First-principles data

compound, symmetry, system, observed, functional, volume [A^3/atom]
orthorhombic HfNbSn, "Fmm2, No. 42", -, -, AM05, 19.8
orthorhombic Ca2IrSi, "Amm2, No. 38", -, -, PET-OMAD-S (machine-learned potential), 23.2
cubic CrFe4Ni, "F-43m, No. 216", -, -, PET-OMat-S (machine-learned potential), 11.7
rhombohedral Pb3Sn2S3Se2, "R3m, No. 160", at 1 GPa, -, SevenNet-0 (machine-learned potential), 26.9
elemental silicon-III, -, -1% biaxial strain in the (111) plane, unstrained Si (Ia-3): volume = 18.26 Å³/atom (diffraction), MS1, 18.0
rhombohedral Mo2Cr3Fe, "R-3m, No. 166", -, -, LDA, 12.1
tetragonal Cs2MgPbTe4, "I-42m, No. 121", -, -, PBEsol+D3, 36.7
Hf2ZrRh, P4/mmm, +0.8% uniaxial strain along [110], -, SG4, 19.3
K3Na3O2S, Cm, -, -, r2SCAN, 24.2
orthorhombic GaBNP, "Pmc2_1, No. 26", -, -, r2SCAN, 11.8
spinel trigermanium tetranitride, -, at 10 GPa, -, r2SCAN+D3(BJ), 9.5
rhombohedral MgZn3S3Se, "R3m, No. 160", -, -, AM05, 21.0
triclinic K3ZnF6, "P-1, No. 2", -1.5% biaxial strain in the (001) plane, -, HSE06, 16.6
cubic TiNbVW, "F-43m, No. 216", +1.5% biaxial strain in the (001) plane, -, HSE06, 15.9
rhombohedral Hf2TaN2, "R-3m, No. 166", -, -, r2SCAN, 13.4
monoclinic Ag3In2GaTe6, "C2, No. 5", -, -, r2SCAN-L, 33.3
orthorhombic ordered YSb0.2As0.8, "Immm, No. 71", -, -, MS-PBEl, 25.9
Zr5Cr, P4/mmm, -, -, PET-OMat-S (machine-learned potential), 21.2
orthorhombic Ba5P4, "Cmce, No. 64", +3% biaxial strain in the (001) plane, unstrained Ba5P4 (Pnma): volume = 32.10 Å³/atom (diffraction), r2SCAN, 34.3
tetragonal Ag2HgSnTe4, "I-42m, No. 121", -, -, r2SCAN, 34.0
trigonal Ca3S2Te, "P-3m1, No. 164", -0.75% biaxial strain in the (0001) plane, -, r2SCAN+D4, 25.6
orthorhombic ordered Mg0.5Zn0.5Se, "Pmn2_1, No. 31", -, -, WC, 24.6
trigonal LiYAg2P2, "P-3m1, No. 164", -, -, r2SCAN, 17.6
hexagonal TaRuCo, "P6_3/mmc, No. 194", +1.5% uniaxial strain along [0001], -, LDA, 13.3